First-principles data

monoclinic hafnium zirconium titanium nitride (HfZrTi2N2) (P21) by r²SCAN → near-Fermi-level density of states (DOS, window half-width ≈ 0.4 eV) 0.464 states/eV per atom
trigonal As5GaIn5P (P3m1), under biaxial strain of +1.5% in the (0001) plane by GGA-PBEsol → lattice strain Δd/d0 of the (0001) planes -1.002 %
hexagonal barium strontium vanadium oxide (BaSrV2O6) (P-6m2), ferromagnetically ordered by GGA-PBEsol → cell parameter a 5.652 angstrom, c-axis lattice parameter 4.658 angstrom, crystal density 5.448 g/cc, mean nearest-neighbour distance 2.105 angstrom
Zr3MoN4 (Cmmm) by PET-OMAD-S (machine-learned potential) → atomic volume 11.3 Å³ per atom
monoclinic tungsten tantalum silicide (W3TaSi8) (P2/m) by MS2 → near-Fermi-level density of states (DOS, window half-width ≈ 0.4 eV) 0.224 states/eV per atom
trigonal rhenium niobium telluride (ReNbTe4) (P3m1), pressure: 1.5 GPa by RPBE → near-Fermi-level density of states (DOS, window half-width ≈ 0.2 eV) 0.688 states/eV per atom, spin polarisation in the vicinity of the Fermi level 27.99 %, largest local spin magnetic moment μ_spin 0.848 μ_B
orthorhombic hafnium zirconium niobium nitride (Hf2ZrNb2N5) (Immm), under biaxial strain of +0.75% in the (001) plane by GGA-PBEsol → atomic volume 11.2 Å³ per atom
HfZrN2 (P-6m2) by GGA-PBEsol → crystal density 10.67 g/cc, mean nearest-neighbour distance 2.258 angstrom, cell parameter a 3.143 angstrom, c-axis lattice parameter 5.414 angstrom, average Zr-site bond length (6 nearest neighbors) 2.275 angstrom
anhydrite (CaO4S), +1% equibiaxial strain in (100), other strain components zero by r2SCAN+rVV10 (remark: doubtful) → hole effective mass (harmonic mean over directions) 3.572 mₑ
hcp Au, under biaxial strain of +0.8% in the (11-20) plane by LDA (remark: doubtful) → near-Fermi-level density of states (DOS, window half-width ≈ 0.2 eV) 0.314 states/eV per atom
orthorhombic RuCo2PtAl4 intermetallic (Cmmm), under biaxial strain of -0.5% in the (001) plane by revPBE → near-Fermi-level density of states (DOS, window half-width ≈ 0.2 eV) 0.348 states/eV per atom
rhombohedral ordered Cd0.4Zn0.6O (R3m), under biaxial strain of +1.5% in the (10-10) plane by GGA-PBE → c-axis lattice parameter 43.22 angstrom, crystal density 5.818 g/cc, mean nearest-neighbour distance 2.041 angstrom, d_min(O–first shell) 1.978 angstrom, distance from oxygen to the furthest atom in its first coordination sphere 2.244 angstrom, lattice strain Δd/d0 of the (10-10) planes -1.778 %
monoclinic Ag3Pd3Sn2 intermetallic (Pm) by LDA → atomic volume 16.3 Å³ per atom
SnSeS, sheet by r2SCAN+D3(BJ)-ATM → CBM depth below vacuum 5.27 eV
tetragonal hafnium zirconium niobium oxide (Hf2ZrNbO8) (P-4m2), under biaxial strain of +1.2% in the (001) plane by LDA (remark: doubtful: the average over energy may be far from the value at the Fermi level itself, and can even change the other way) → near-Fermi-level density of states (DOS, window half-width ≈ 0.4 eV) 0.254 states/eV per atom
tetragonal O6SeW (P4mm) by MACE-MPA-0 (machine-learned potential) → lowest zone-center optical phonon frequency (negative if imaginary) -134.7 cm-1
RbScCo2F10 (Pmma) by PBE+U → atomic volume 13.5 Å³ per atom
hexagonal GeO2 by rigid-ion Morse (force field) → bulk elastic modulus 10 GPa [experiment: bulk modulus 42 GPa (single crystal, from measured single-crystal elastic constants)]
RbI (Fm-3m), on the lattice of RbBr by r²SCAN → ε∞ (isotropic average) 2.959, zero-frequency electronic refractive index (directional average) 1.720, extraordinary minus ordinary refractive index 0.000 [experiment: unstrained RbI (Fm-3m): refractive index 1.647 (single crystal, at 589 nm, 298 K); unstrained RbI (NaCl type, Fm-3m): electronic permittivity 2.6 (infrared reflectivity oscillator fit)]
Sb2SSeTe (R3m), +1.5% biaxial strain in the (0001) plane by PET-MAD-S 1.6+D3(BJ) (machine-learned potential) → atomic volume 28.2 Å³ per atom
Sr2AsF (P4/mmm), -1% biaxial strain in the (001) plane by GGA-PBEsol → cell parameter a 4.948 angstrom, c-axis lattice parameter 4.088 angstrom, crystal density 4.466 g/cc, mean nearest-neighbour distance 2.658 angstrom, d_min(As–first shell) 3.209 angstrom, distance from arsenic to the furthest atom in its first coordination sphere 3.209 angstrom
orthorhombic lead bromide (PbBr2) (Pnma) by HSE06@PBE → calculated minimum direct energy gap 3.362 eV
rhombohedral ordered In0.5Al0.5As (R3m), pressure: 8 GPa by GGA-PBEsol → atomic volume 22.9 Å³ per atom
rhombohedral iron indium oxide (Fe2InO4) (R-3m), NSP calculation by GGA-PBE → near-Fermi-level density of states (DOS, window half-width ≈ 0.4 eV) 0.863 states/eV per atom
rhombohedral BGaPSb (R3m) by MACE-MPA-0 (machine-learned potential) → formation energy per atom 0.01 eV/atom
CdHgSTe (P3m1) by GGA-PBE → atomic volume 31.6 Å³ per atom
trigonal C5Si (P3m1) by non-SCC DFTB+LJ (tight binding) → hole effective mass (harmonic mean over directions) 0.531 mₑ
rhombohedral magnesium calcium oxide (MgCaO2) (R-3m), +2% equibiaxial strain in (11-20), other strain components zero by CHGNet 0.3.0 (machine-learned potential) → strain energy 7.506 meV per atom, mean biaxial stress (tension positive) 4.716 GPa
orthorhombic ordered Sn0.75Si0.25O2 (Immm), Immm site ordering by MACE-MPA-0 (machine-learned potential) → atomic volume 11.4 Å³ per atom
cubic titanium oxide (TiO2) (Fd-3m), -2.25% equibiaxial strain in (110), other strain components zero by GGA-PBE → conduction-band effective mass 0.88 mₑ [experiment: unstrained TiO2 (anatase, I41/amd): electron mass 1 m_e (approximate)]
Mn (Im-3m), at 6 GPa by SCAN → near-Fermi-level density of states (DOS, window half-width ≈ 0.2 eV) 1.616 states/eV per atom, mean Fermi velocity ⟨vF⟩ 3.065 10⁵ m/s, spin polarisation in the vicinity of the Fermi level 56.59 %, largest local spin magnetic moment μ_spin 0.855 μ_B [experiment: Mn (α-Mn, I-43m) at ambient pressure: ordered moment 1.9 μB (for Mn, first of four inequivalent Mn sites)]
beta-Li3O4P, uniaxial strain ∥ [001]: +2.4%, transverse dimensions constant by HSE06@PBE → calculated energy band gap 7.55 eV [experiment: unstrained Li3O4P (Pnma): optical gap 8.37 eV (single crystal, 78 K, optical absorption edge at K = 100 cm-1)]